Calculated properties

tetragonal tantalum arsenide [I41md] was studied in MACE-MPA-0 (machine-learned potential) (remark: without LO-TO splitting), where its highest Γ-point phonon frequency equals 257 cm⁻¹. When TaAs (I41md) is measured, the highest zone-centre phonon is 261 cm⁻¹ (at room temperature, by polarised Raman scattering, on a single crystal). orthorhombic NbRuIrCo [Pmmm] was studied in HSE (remark: without LO-TO splitting), where its highest Γ-point phonon frequency equals 228 cm⁻¹. monoclinic NaGaAs [C2/m] (applied [001]–[010] shear of +3.38%) was studied in PBEsol+D3 (remark: without LO-TO splitting), where its highest Γ-point phonon frequency equals 274 cm⁻¹. Within PET-OMAD-S (machine-learned potential), orthorhombic zirconium digermanide [Fddd] (remark: without LO-TO splitting) is found to have a highest Γ-point phonon frequency of 258 cm⁻¹. Within r²SCAN+D3(BJ), monoclinic Au2Al2Se3Te [C2] (at p = 6 GPa) (remark: without LO-TO splitting) is found to have a highest Γ-point phonon frequency of 397 cm⁻¹. Within LDA, orthorhombic Rb2TlI3 [Immm] (remark: without LO-TO splitting) is found to have a highest Γ-point phonon frequency of 102 cm⁻¹. tetragonal Zn4Cu [I4/mmm] was studied in HSE (remark: without LO-TO splitting), where its highest Γ-point phonon frequency equals 185 cm⁻¹. Within GGA-PBEsol, MgPt3In2 [P-3m1] (remark: without LO-TO splitting) is found to have a highest Γ-point phonon frequency of 253 cm⁻¹. Within GGA-PBEsol, RuSi4P4 [P1] (remark: without LO-TO splitting) is found to have a highest Γ-point phonon frequency of 513 cm⁻¹. hexagonal LiVTe2 [P63/mmc] was studied in HSE (remark: without LO-TO splitting), where its highest Γ-point phonon frequency equals 346 cm⁻¹. Within r²SCAN+D3(BJ), tetragonal AgYS2 [I41/amd] (remark: without LO-TO splitting) is found to have a highest Γ-point phonon frequency of 299 cm⁻¹. Within PET-OMat-S (machine-learned potential), NbNi5 [F-43m] (remark: without LO-TO splitting) is found to have a highest Γ-point phonon frequency of 439 cm⁻¹. tetragonal Sr2MnSnO6 [I4/m] (using the Sr2TiSnO6 cell parameters) was studied in HSE (remark: without LO-TO splitting), where its highest Γ-point phonon frequency equals 748 cm⁻¹. trigonal Hg2Zn4S3Se3 [P3m1] (-1% [0001] uniaxial strain) was studied in GGA-PBEsol (remark: without LO-TO splitting), where its highest Γ-point phonon frequency equals 331 cm⁻¹. Within HSE, YZnIn5 [P4/mmm] (remark: without LO-TO splitting) is found to have a highest Γ-point phonon frequency of 165 cm⁻¹. Within GGA-PBEsol, IrCu2Al4 [Cmmm] (remark: without LO-TO splitting) is found to have a highest Γ-point phonon frequency of 392 cm⁻¹.